Calculated properties

| crystal | space group | system | method | remark | result | experiment |
|---|---|---|---|---|---|---|
| hexagonal BNaZn3 | P6/mmm | at 6 GPa | PBEsol | doubtful | density of states within about 0.2 eV of the Fermi level 0.265 states/eV per atom | - |
| Ag2In2Si | Cm | - | LDA | - | formation energy 0.18 eV per atom | - |
| La4LiGaO8 | C2/m | - | SevenNet-0+D3(BJ) (machine-learned potential) | - | bulk modulus 111 GPa | - |
| tetragonal O2PbZn | P4mm | -1.2% uniaxial strain along [110] | mBJ | - | electron effective mass 0.70 electron masses | - |
| rhombohedral ordered In0.8Al0.2Sb | R3m | - | PET-OMAD-S (machine-learned potential) | without LO-TO splitting | highest zone-center phonon 306 cm⁻¹ | - |
| rhombohedral ordered Sc0.5In0.5N | R-3m | -1.5% uniaxial strain along [0001] | optB88-vdW | - | volume 12.2 Å³ per atom | - |
| ScGaAs2 | P3m1 | at 4 GPa | r2SCAN | - | calculated smallest direct gap 1.429 eV | - |
| monoclinic Ni3PdSi4 | Pm | +3% biaxial strain in the (001) plane | PBEsol | - | density of states within about 0.2 eV of the Fermi level 0.259 states/eV per atom; energy relative to the unstrained cell 18.95 meV/atom; mean in-plane stress, positive in tension 7.453 GPa | - |
| Br4CoCr3S4 | - | 2D form, -1.2% uniaxial strain along a shortest lattice vector | PBEsol | - | largest spin moment on one atom 2.643 μB; energy relative to the unstrained cell 1.524 meV/atom; uniaxial stress, positive in tension -1.455 N/m | - |
| Pt4Ni4GeSi7 | Pm | -1.2% biaxial strain in the (001) plane | PBE | - | longest distance from Ge to its first shell of neighbours 2.695 Å; strain normal to the (001) plane 0.911 % | - |
| rhombohedral InSbSe2Te | R3m | - | r2SCAN | doubtful: it includes the strain energy of another functional's geometry | formation energy -0.35 eV per atom | - |
| Sc2AlN3 | P4/mmm | - | HSEsol | - | calculated band gap 1.01 eV | - |
| rhombohedral AlGaO6Sc2 | R3 | +1.5% biaxial strain in the (0001) plane | PBEsol | doubtful | hole mass (harmonic mean over directions) 1.121 m_e | - |
| monoclinic BiCs2O4P | C2 | - | PBE | - | volume 23.9 Å³ per atom | - |
| zinc-blende InSb | F-43m | -2% biaxial strain in the (111) plane | PET-OMat-S (machine-learned potential) | - | energy relative to the unstrained cell 7.662 meV/atom; mean in-plane stress, positive in tension -1.725 GPa | - |
| zinc-blende AsGa | F-43m | +1.5% biaxial strain in the (001) plane | GW (G0W0@PBEsol) | - | calculated smallest direct gap 1.038 eV | unstrained AsGa (F-43m): band gap = 1.43 eV (bulk) |
| trigonal C3Ge2PbSi4 | P3m1 | - | rev-vdW-DF2 | - | formation energy 0.13 eV per atom | - |
| monoclinic CdO6Sn5 | Cm | - | r²SCAN+rVV10 | - | formation energy -1.43 eV per atom | - |
| Hf3Zr2S10 | - | sheet, +1% uniaxial strain along a shortest lattice vector | PET-OMat-S (machine-learned potential) | - | energy relative to the unstrained cell 0.851 meV/atom; uniaxial stress, positive in tension 0.691 N/m | - |
| monoclinic AgAl3Na2O6 | C2/m | C2/m order with 56% unlike pairs | MACE-MPA-0 (machine-learned potential) | - | volume 10.3 Å³ per atom | - |
| orthorhombic Au3Ge4PdSr2 | I212121 | - | PET-OMat-S (machine-learned potential) | - | shear modulus (Hill average) 22.30 GPa; Young's modulus (Hill average) 60.22 GPa; highest zone-centre vibration of the computed cell 195.4 cm⁻¹; energy relative to the C222 order -0.049 meV/atom; Poisson's ratio (Hill average) 0.350; longitudinal speed of sound in a polycrystal 3.299 km/s | - |
| orthorhombic Ag2BrCl3Hg2 | Pmm2 | - | r²SCAN+D4 | doubtful: it includes the strain energy of another functional's geometry | formation energy -0.50 eV per atom | - |
| monoclinic ordered GeS0.25Se0.75 | Pm | -2% biaxial strain in the (001) plane | LDA | doubtful: the gap is so narrow that the bands may be crossed or inverted | calculated band gap 0.05 eV | GeS0.25Se0.75 (alloy, Pnma): band gap = 1.27 eV (nanostructure, diffuse reflectance) |
| orthorhombic GeO8Zr3 | Amm2 | - | PBEsol | doubtful | hole mass (harmonic mean over directions) 1.628 m_e | - |